Calculated properties

Q: What does PBE give for AgCuCoSn in F-43m (at 2.5 GPa) (remark: doubtful)?
A: The net moment is 0.16 μB/atom.

Q: What does LDA (VWN) give for AlFe2Mo in I4/mmm, #139?
A: The net moment is 0.00 μB/atom.

Q: What does WC give for VC in P-6m2, #187 ((0001)-plane biaxial strain: +2%)?
A: The net moment is 0.33 μB/atom.

Q: What does PBEsol give for L12 PtFe3 (uniaxial strain ∥ [001]: +2%)?
A: The net moment is 2.01 μB/atom.
Experimentally, unstrained Fe0.75Pt0.25 (alloy, Fm-3m) has a saturation moment per atom of 2.2 μB (magnetization).

Task: estimate the PBEsol result for Al7Cu3Ni4 in P3m1, #156.
Answer: net moment 0.10 μB/atom

Task: estimate the PBE result for FeRuBi2O6 in R3, #146 ((0001)-plane biaxial strain: +0.8%).
Answer: net moment 0.38 μB/atom

Task: estimate the PBE result for Ir2CrMnLaAs12 in P-1, #2.
Answer: net moment 0.12 μB/atom

Task: estimate the r²SCAN+rVV10 result for Sr2MnFeO6 in P4/mmm (+1.5% shear strain between [110] and [001]).
Answer: net moment 0.70 μB/atom

Q: What does r2SCAN give for V3Ti3C4 in P3m1, #156?
A: The net moment is 0.23 μB/atom.

Task: estimate the PBEsol result for ZnFe5O8 in F-43m, #216 (uniaxial strain ∥ [111]: +1%) (remark: not the ground state).
Answer: net moment 0.57 μB/atom
In experiments on unstrained Zn0.5Fe2.5O4 (alloy, spinel, Fd-3m), the saturation moment per atom is 0.829 μB.

Q: What does PBE give for Fe2NCl in P3m1, #156?
A: The net moment is 1.08 μB/atom.

Q: What does r²SCAN+rVV10 give for MnFePt2 in I-4m2 (-1.5% uniaxial strain along [001])?
A: The net moment is 0.15 μB/atom.

Task: estimate the LDA result for bcc Fe in Im-3m, #229 (uniaxial strain ∥ [001]: -2.4%).
Answer: net moment 2.10 μB/atom
As measured, unstrained Fe (Im-3m) has a saturation moment per atom of 2.22 μB (from saturation magnetisation).

Task: estimate the LDA result for MnCaSO2 in P4/mmm, #123.
Answer: net moment 0.00 μB/atom

Task: estimate the LDA result for a 2D slab of CrCoS2Br2.
Answer: net moment 0.48 μB/atom

Task: estimate the PBE result for Li2MnCoAs2 in P-4m2 (+1.6% uniaxial strain along [100], other dimensions held) (remark: doubtful).
Answer: net moment 0.24 μB/atom

Q: What does PW91 give for SnMn3N in R-3m, #166?
A: The net moment is 0.00 μB/atom.
When SnMn3N (perovskite, Pm-3m) is measured, the saturation moment per atom is 0.396 μB (ferromagnetic, per Mn atom).

Task: estimate the r2SCAN result for Fe3RhN in Pm-3m (-0.8% biaxial strain in the (111) plane).
Answer: net moment 1.94 μB/atom
Experiment gives unstrained Fe3RhN (Pm-3m) a net moment of 1.66 μB/atom (from the saturation magnetisation).

Q: What does PBEsol give for NiFeO2 in C2/m, #12 (uniaxial strain ∥ [010]: -2.25%)?
A: The net moment is 0.00 μB/atom.

Task: estimate the vdW-DF-C09 result for FeCoF4 in Cmmm (-2.4% uniaxial strain along [010], other dimensions held).
Answer: net moment 0.25 μB/atom

Q: What does r2SCAN give for a sheet of GdYBr6 (+1% biaxial strain in its plane)?
A: The net moment is 0.88 μB/atom.

Task: estimate the LDA result for FeO in F-43m, #216 (lattice fixed to that of FeN) (remark: doubtful).
Answer: net moment 0.13 μB/atom

Q: What does PBEsol give for Ni7Co2Fe3 in Amm2, #38 (uniaxial strain ∥ [001]: -1%)?
A: The net moment is 1.30 μB/atom.

Q: What does PBE give for L12 FeNi3 ((001)-plane biaxial strain: -3%)?
A: The net moment is 1.18 μB/atom.
Experiment gives unstrained FeNi3 (Cu3Au type, Pm-3m) a saturation moment per atom of 1.2 μB (ordered, approximate).

Task: estimate the LDA+U result for Sb2TiFeO6 in Pmm2, #25 (remark: not the ground state).
Answer: net moment 0.40 μB/atom

Task: estimate the revPBE result for YGdO2 in R3m, #160.
Answer: net moment 1.70 μB/atom

Q: What does r2SCAN give for Co2Bi2BaO7 in C2, #5?
A: The net moment is 0.00 μB/atom.

Task: estimate the r2SCAN result for Ba2MnTcO6 in I4/mmm.
Answer: net moment 0.00 μB/atom

Task: estimate the SCAN result for MnNiP in P-62m.
Answer: net moment 0.94 μB/atom

Q: What does PBEsol give for SnCdCu2O4 in P-3m1, #164 ((10-10)-plane biaxial strain: -0.5%) (remark: doubtful)?
A: The net moment is 0.07 μB/atom.

Q: What does PBE give for cubic perovskite FeSrO3 in Pm-3m, #221 (ferromagnetic (111) planes stacked antiferromagnetically)?
A: The net moment is 0.00 μB/atom.
Experiment gives FeSrO3 (Pm-3m) a saturation moment per atom of 0.7 μB (in a saturating field, 4 K, pulsed-field magnetization along [111]).

Q: What does PBEsol give for RuIrCo in P3m1 (-2.25% biaxial strain in the (0001) plane)?
A: The net moment is 0.00 μB/atom.